Computed values

Task: estimate the PBEsol result for akimotoite (magnesium metasilicate) (+3% biaxial strain in the (0001) plane) (remark: without LO-TO splitting).
Answer: highest Γ-point phonon frequency 739 cm⁻¹
In the lab, unstrained MgSiO3 (R-3) shows a highest zone-centre phonon of 802 cm⁻¹ (powder, 293 K, Raman spectroscopy).

Q: What does rVV10 give for Ge2O5Y2 (P-3m1) (remark: without LO-TO splitting)?
A: The highest Γ-point phonon frequency is 460 cm⁻¹.

Q: What does PBE+D3(BJ) give for γ-In2S3 (P-3m1) (remark: without LO-TO splitting)?
A: The highest Γ-point phonon frequency is 291 cm⁻¹.
In the lab, In2S3 (beta, I41/amd) shows a highest zone-centre phonon of 368 cm⁻¹ (300 K, Raman).

Q: What does PET-OMat-S (machine-learned potential) give for Co2PtPd intermetallic (Cmmm) (remark: without LO-TO splitting)?
A: The highest Γ-point phonon frequency is 241 cm⁻¹.

Q: What does r²SCAN give for a 2D sheet of PbHgSe2 (lead mercury selenide) (+0.75% biaxial strain in its plane) (remark: without LO-TO splitting)?
A: The highest Γ-point phonon frequency is 160 cm⁻¹.

Task: estimate the PBE result for YScInN3 (yttrium scandium indium nitride) (P3m1) (remark: without LO-TO splitting).
Answer: highest Γ-point phonon frequency 574 cm⁻¹

Q: What does LDA give for As2In3P (P3m1) (remark: without LO-TO splitting)?
A: The highest Γ-point phonon frequency is 317 cm⁻¹.

Q: What does PBE give for LiCuI2 (lithium copper iodide) (P4/mmm) (remark: without LO-TO splitting)?
A: The highest Γ-point phonon frequency is 183 cm⁻¹.

Task: estimate the MACE-MPA-0 (machine-learned potential) result for Cr4CN3 (Pmmm) (remark: without LO-TO splitting).
Answer: highest Γ-point phonon frequency 527 cm⁻¹

Q: What does PET-OMAD-S (machine-learned potential) give for K2CuAs (potassium copper arsenide) (Cmcm) (-0.75% biaxial strain in the (001) plane) (remark: without LO-TO splitting)?
A: The highest Γ-point phonon frequency is 278 cm⁻¹.

Q: What does PBEsol give for cuprite (red copper oxide) (-1.5% uniaxial strain along [111]) (remark: without LO-TO splitting)?
A: The highest Γ-point phonon frequency is 663 cm⁻¹.
Experimentally, unstrained Cu2O (Pn-3m) has a highest zone-centre phonon of 637 cm⁻¹ (Γ4- (Γ15-) mode).

Task: estimate the MACE-MPA-0 (machine-learned potential) result for tetragonal tungsten silicide (remark: without LO-TO splitting).
Answer: highest Γ-point phonon frequency 407 cm⁻¹
In the lab, WSi2 (I4/mmm) shows a highest zone-centre phonon of 450 cm⁻¹ (film, Raman scattering).

Q: What does PBEsol give for Ba2TiSnO6 (barium titanium tin oxide) (Fm-3m) (remark: without LO-TO splitting)?
A: The highest Γ-point phonon frequency is 750 cm⁻¹.

Task: estimate the PBE result for Cd2MgMoO6 (I4/m) (on the lattice of Sr2MgMoO6) (remark: without LO-TO splitting).
Answer: highest Γ-point phonon frequency 723 cm⁻¹

Q: What does PET-OMAD-S (machine-learned potential) give for ordered Ga0.5Al0.5P (P3m1) (at 6 GPa) (remark: without LO-TO splitting)?
A: The highest Γ-point phonon frequency is 472 cm⁻¹.

Q: What does PET-OMat-S (machine-learned potential) give for ordered HgS0.5Se0.5 (P3m1) (-1% uniaxial strain along [0001]) (remark: without LO-TO splitting)?
A: The highest Γ-point phonon frequency is 226 cm⁻¹.

Q: What does PBEsol give for CuAu-ordered Ga2AsSb (P-4m2) (-2.4% biaxial strain in the (001) plane) (remark: without LO-TO splitting)?
A: The highest Γ-point phonon frequency is 253 cm⁻¹.

Q: What does MACE-MPA-0 (machine-learned potential) give for Mg2CdZnSe4 (Cm) (remark: without LO-TO splitting)?
A: The highest Γ-point phonon frequency is 273 cm⁻¹.

Task: estimate the MACE-MPA-0 (machine-learned potential) result for K2PtF4 (potassium platinum fluoride) (I4/mmm) (remark: without LO-TO splitting).
Answer: highest Γ-point phonon frequency 386 cm⁻¹

Q: What does PBEsol give for SrAlGe (strontium aluminum germanide) (P-6m2) (remark: without LO-TO splitting)?
A: The highest Γ-point phonon frequency is 355 cm⁻¹.

Task: estimate the SevenNet-l3i5+D3(BJ) (machine-learned potential) result for ordered Hf0.25Zr0.75S2 (P-4m2) (remark: without LO-TO splitting).
Answer: highest Γ-point phonon frequency 373 cm⁻¹

Task: estimate the vdW-DF-C09 result for beta-AuTi3 (Pm-3n) (remark: without LO-TO splitting).
Answer: highest Γ-point phonon frequency 311 cm⁻¹

Q: What does MACE-MPA-0 (machine-learned potential) give for LiGaTe2 (lithium gallium ditelluride) (R3m) (remark: without LO-TO splitting)?
A: The highest Γ-point phonon frequency is 390 cm⁻¹.
Measurements on LiGaTe2 (I-42d) find a highest zone-centre phonon of 340 cm⁻¹ (Raman and infrared spectra).

Q: What does MACE-MPA-0 (machine-learned potential) give for NbWV2O8 (niobium tungsten vanadium oxide) (Pmmm) (remark: without LO-TO splitting)?
A: The highest Γ-point phonon frequency is 651 cm⁻¹.

Task: estimate the LDA result for ordered Sn0.5Si0.5O2 (P-6m2) (remark: without LO-TO splitting).
Answer: highest Γ-point phonon frequency 1198 cm⁻¹

Task: estimate the PBEsol result for a 2D sheet of ordered GeS0.5Se0.5 (+4% uniaxial strain along a shortest lattice vector) (remark: without LO-TO splitting).
Answer: highest Γ-point phonon frequency 319 cm⁻¹

Q: What does MACE-MPA-0 (machine-learned potential) give for CaZrSb2 (calcium zirconium antimonide) (R-3m) (remark: without LO-TO splitting)?
A: The highest Γ-point phonon frequency is 184 cm⁻¹.

Q: What does PBEsol give for KCdSb (potassium cadmium antimonide) (P4/nmm) (-1% biaxial strain in the (001) plane) (remark: without LO-TO splitting)?
A: The highest Γ-point phonon frequency is 148 cm⁻¹.

Task: estimate the r2SCAN+rVV10 result for Li2TlAl intermetallic (Fm-3m) (remark: doubtful; without LO-TO splitting).
Answer: highest Γ-point phonon frequency 330 cm⁻¹

Q: What does PET-OMAD-S (machine-learned potential) give for Al4Ta3C6 (aluminum tantalum carbide) (R-3m) (remark: without LO-TO splitting)?
A: The highest Γ-point phonon frequency is 806 cm⁻¹.

Q: What does PET-OMat-S (machine-learned potential) give for rock-salt TiN (Fm-3m) (+3% uniaxial strain along [001]) (remark: without LO-TO splitting)?
A: The highest Γ-point phonon frequency is 501 cm⁻¹.

Q: What does PET-OMAD-S (machine-learned potential) give for TaVN2 (tantalum vanadium nitride) (P-6m2) (-1% biaxial strain in the (0001) plane) (remark: without LO-TO splitting)?
A: The highest Γ-point phonon frequency is 643 cm⁻¹.